| Compound | Symmetry | expt. | Theory | m_e* in the ab plane [m_0] | Electron mass parallel to the c-axis [m_0] |
|---|---|---|---|---|---|
| LiBa2TcH6 | P-3m1, No. 164 | - | DFT (r2SCAN) | 1.3 | 1.3 |
| tellurium | R-3, No. 148 | Te (P3121): electron mass = 0.1 m_e (in the basal plane, 300 K), electron mass = 0.07 m_e (along c) | r2SCAN+rVV10 | 0.16 | 0.35 |